Computed values

* VMnNi6 (Pmm2, orthorhombic), +3% [010]/[100] shear strain: GGA-PBEsol average nearest-neighbour interatomic distance 2.435 Å, distance from nickel to the closest atom in its first coordination shell 2.429 Å, longest Ni–neighbour distance in the first coordination sphere 2.514 Å
* Zn2SSe (P4/nmm, tetragonal): GGA-PBEsol ΔE_f -0.5 eV per atom
* Mn2CoNi (Pmmm): PW91 (remark: not the ground state; doubtful: it includes the strain energy of another functional's geometry) ΔE_f 0.1 eV per atom
* NaMgP (P63mc, hexagonal), +0.75% biaxial strain parallel to (0001): DFT-LDA elastic strain energy 0.906 meV atom⁻¹, mean in-plane normal stress in the tension-positive convention 0.967 GPa
* MgGeTi2O6 (R3, rhombohedral): r2SCAN meta-GGA minimum optical phonon frequency ω_min at the Γ point (imaginary modes negative) -78.97 1/cm
* BaCaTi2O6 (Fm-3m, cubic): GGA-PBE V/N 12 Å3/atom
* FePt (P-6m2): MACE-MPA-0 (machine-learned potential) V/N 14 Å3/atom [observed: FePt (P4/mmm): volume 13.70 Å³/atom (diffraction)]
* In2GaN3 (P3m1), +3% shear strain between [1-100] and [0001]: GFN1-xTB (tight binding) elastic strain energy 1.246 meV atom⁻¹, τ_shear 0.838 GPa
* FeGa2Se4 (P-42m): GGA-PBE (remark: not the ground state) electronic density of states near the Fermi level (within about 0.2 eV) 0.155 states/eV per atom, spin polarisation of the electronic states near the Fermi level -99.51 %, highest spin moment of any atom 3.431 μ_B
* TaSbSe5 (I4mm, tetragonal): GGA-PBE ΔE_f 0.0 eV per atom
* Bi3SbTe6, sheet: GGA-PBEsol electron affinity χ 4.4 eV
* TiVSi2 (Cmmm, orthorhombic): LAK (remark: doubtful: it includes the strain energy of another functional's geometry) ΔE_f -0.3 eV per atom
* NbAlC2 (P4/mmm, tetragonal), in the HfAlC2 lattice: GGA-PBEsol average nearest-neighbour interatomic distance 2.219 Å, average of the 6 shortest interatomic distances from the Nb site 2.241 Å
* Ti2Co12P7 (P-6, hexagonal): SevenNet-0 (machine-learned potential) V/N 11 Å3/atom
* Cd4S2SeTe (P3m1, trigonal), P3m1 ordering, 10% unlike pairs: r2SCAN+D3(BJ) (remark: doubtful: it includes the strain energy of another functional's geometry) energy relative to the P3m1 ordering with 40% unlike pairs -2.644 meV atom⁻¹
* Al3PAs2 (P3m1, trigonal), external pressure of 3 GPa: PBE0 computed direct band gap 3.848 eV
* K2Ag2SeTe (P4mm): GGA-PBEsol minimum optical phonon frequency ω_min at the Γ point (imaginary modes negative) 22.40 1/cm
* CdZn3S2Se2 (P3m1, trigonal): vdW-DF2 V/N 25 Å3/atom
* ScInN2 (P3m1): PBE0 computed bandgap 3.1 eV
* rock-salt CaS (Fm-3m), at 0.5 GPa: GGA-PBE (remark: without LO-TO splitting) highest Γ-point phonon frequency 219 1/cm [observed: CaS (Fm-3m) at ambient pressure: highest zone-centre phonon 232 cm⁻¹ (infrared spectroscopy)]
* ZrTi3O8 (Pm), +2% uniaxial strain along [100], other dimensions held: PET-OMat-S (machine-learned potential) elastic strain energy 2.648 meV atom⁻¹, σ (uniaxial, tension positive) 2.575 GPa
* aphthitalite (K3NaS2O8), +1.2% biaxial strain parallel to (10-10): PET-OMAD-S (machine-learned potential) elastic strain energy 0.856 meV atom⁻¹, mean in-plane normal stress in the tension-positive convention 0.756 GPa
* Ga4SeS3, 2D form, uniaxial strain of -0.8% in the sheet plane, transverse to the shortest primitive vector: DFT-LDA (remark: doubtful) VBM depth below vacuum 6.4 eV
* Nb2VW3 (Cmmm, orthorhombic): SevenNet-0 (machine-learned potential) V/N 16 Å3/atom